| Formula | Symmetry | System | Functional | Remark | Result | observed |
|---|---|---|---|---|---|---|
| huntite-type YSc3B4O12 | - | - | DFT-LDA | doubtful: it includes the strain energy of another functional's geometry | enthalpy of formation -3.38 eV per atom | - |
| L12 AgAu3 | - | +0.5% (001) biaxial strain | SevenNet-l3i5 (machine-learned potential) | - | volume per atom 18.1 Å³/atom | - |
| ordered In0.4Ga0.6N | C2 | uniaxial ε_[010] = -3%, ε_⊥ = 0 | DFT-LDA | - | CBM effective mass 0.10 m_0 | - |
| antifluorite K2ReBr6 | - | +2.4% (001) biaxial strain | CHGNet 0.3.0 (machine-learned potential) | not the ground state | E(ε) − E(0) 0.744 meV atom⁻¹; average of the two in-plane principal stresses (tension taken as positive) 0.137 GPa | - |
| Mg4SnSiO8 | F-43m | - | PBE0+D3(BJ)-ATM | - | calculated E_g 5.78 eV | - |
| MgZn2O3 | Imm2 | uniaxial ε_[010] = +2%, ε_⊥ = 0 | vdW-DF | - | CBM effective mass 0.25 m_0 | - |
| TiSnS2Se2 | - | nanosheet, biaxial in-plane strain ε = +1% | DFT (PBE) | - | E_vac − E_F 5.84 eV | - |
| Sc2AlGaN4 | Pmmm | - | PET-OMat-S (machine-learned potential) | - | K_0 200 GPa | - |
| Cu2InGaO4 | P-3m1 | - | MS2 | doubtful: the gap is so narrow that the bands may be inverted | hole conductivity effective mass (directional harmonic mean) 3.135 m_0 | - |
| HfZrNb2O8 | C222 | - | r2SCAN meta-GGA | - | enthalpy of formation -3.22 eV per atom | - |
| TlI-type SnS | - | -1.2% strain applied along the [001] axis | rev-vdW-DF2 | - | E(ε) − E(0) 0.741 meV atom⁻¹; uniaxial stress σ (positive in tension) -0.791 GPa | - |
| Mg3Zn3In4N8 | C2 | - | PET-OMat-S (machine-learned potential) | - | G_H 27.58 GPa; modulus of elasticity (Hill average) 72.41 GPa; isotropic Poisson ratio (VRH) 0.313; v_L (polycrystal) 4.310 km/s; transverse elastic wave velocity in the polycrystal 2.249 km/s; θ_D from elastic constants 309.2 K | - |
| Mg6CuSn | Amm2 | +2% biaxial strain in the (001) plane | DFT (PBE) | doubtful | E(ε) − E(0) 3.564 meV atom⁻¹ | - |
| monoclinic ZrO2 | - | - | DFT (PBEsol) | - | calculated density 5.856 g/cm3; mean nearest-neighbor separation 2.084 Å; lattice parameter a 5.131 Å; b-axis length 5.215 Å; c-axis length 5.298 Å; conventional-cell β 99.59 deg | density 5.68 g/cm³ (α, monoclinic, 293 K), a = 5.145, b = 5.208 Å (monoclinic (baddeleyite), on the paper's own axes) |
| LuTe2 | P4/nmm | - | r²SCAN+D4 | doubtful: it includes the strain energy of another functional's geometry | enthalpy of formation -1.18 eV per atom | - |
| CuFeP | P-62m | at 6 GPa | DFT (PBE) | - | volume strain ε_V -3.732 % | - |
| ordered Sn0.5Ge0.5O2 | P-3m1 | - | rVV10 | - | lattice parameter a 3.114 Å; c-axis length 8.991 Å; calculated density 5.617 g/cm3; mean nearest-neighbor separation 2.060 Å; d_min(Sn–first shell) 2.098 Å; distance from Sn to its farthest first-shell neighbor 2.098 Å | - |
| CrAu4 | I4/m | ferromagnetic (110) planes stacked antiferromagnetically | DFT (PBE) | - | calculated density 16.06 g/cm3; mean nearest-neighbor separation 2.864 Å | - |
| Pb2ZnF6 | I4/mmm | P = 7.5 GPa | r²SCAN+rVV10 | - | hole conductivity effective mass (directional harmonic mean) 1.150 m_0 | - |
| MnFe2Pt3Ni6 | Pmm2 | +1.5% [001]/[100] shear strain | DFT (PBEsol) | - | magnetization M 1.21 Bohr magnetons per atom | - |
| WMoS2Se2 | Cm | +3.6% strain applied along the [001] axis | GFN1-xTB (tight binding) | doubtful | CBM effective mass 0.94 m_0 | - |
| Na3VO4 | I-42m | - | r²SCAN+SOC | - | calculated E_g 4.33 eV | - |
| B2 AlRu | Pm-3m | - | MACE-MPA-0 (machine-learned potential) | without LO-TO splitting | top zone-centre optical mode 287 cm⁻¹ | - |
| ordered Sn0.25Ge0.75Se | Pm | +1.5% strain applied along the [010] axis | GW (G₀W₀@PBE) | - | calculated lowest direct bandgap 1.030 eV | - |
| BaSrHf2O6 | P4/mmm | on the lattice of BaSrTi2O6 | DFT (PBEsol) | without LO-TO splitting | top zone-centre optical mode 1011 cm⁻¹ | - |
| Zn2GaAl3O8 | R-3m | - | MACE-MPA-0 (machine-learned potential) | - | volume per atom 10.0 Å³/atom | - |
| LuScSi2O7 | C2 | +3.6% biaxial strain in the (100) plane | r2SCAN meta-GGA | - | volume per atom 12.5 Å³/atom | - |
| HfTi2NbN4 | P4mm | - | PET-MAD-S 1.6 (machine-learned potential) | - | K_0 234 GPa | - |
| Ni3Au2Cd3 | Pmmm | +3.38% [100]/[001] shear strain | DFT (PBEsol) | - | calculated E_g 0.00 eV | - |
| wurtzite GaAs | P6_3mc | +3.6% strain applied along the [0001] axis | MACE-MPA-0 (machine-learned potential) | - | volume per atom 24.2 Å³/atom | unstrained GaAs (F-43m): volume 22.59 Å³/atom (diffraction) |
| NaGaS2 | P-6m2 | - | r²SCAN+D3(BJ) | - | enthalpy of formation -0.34 eV per atom | - |
| HfSi3O8 | P-4 | - | DFT (PBE) | - | enthalpy of formation -2.87 eV per atom | - |